{"compound": "O3-NaRhO2", "space_group": "R-3m", "method": "PBEsol", "unit cell dimension a [Å]": 3.126, "lattice parameter c [Å]": 15.28, "experiment": "a = 3.097, c = 15.527 Å (diffraction)"}
{"compound": "Cd8Zn3HgS2Se10", "space_group": "P1", "method": "PBE", "unit cell dimension a [Å]": 8.196, "lattice parameter b [Å]": 8.526, "lattice parameter c [Å]": 11.03}
{"compound": "antifluorite Na2Se", "space_group": "Fm-3m", "method": "r2SCAN", "unit cell dimension a [Å]": 6.770, "density [g cm⁻³]": 2.674, "average nearest-neighbor distance ⟨dNN⟩ [Å]": 2.932, "shortest interatomic distance d_min [Å]": 2.932, "experiment": "a = 6.823 Å (antifluorite), density = 2.63 g/cm³ (283 K)"}
{"compound": "In2GaAs2Sb", "space_group": "P3m1", "system": "arsenic-site tellurium (next to 4 In), 1 of 8 replaced", "method": "PBE", "unit cell dimension a [Å]": 4.442, "lattice parameter c [Å]": 10.85, "average distance from the dopant site to its 4 nearest neighbors [Å]": 2.938, "change in cell volume per atom [%]": 3.221}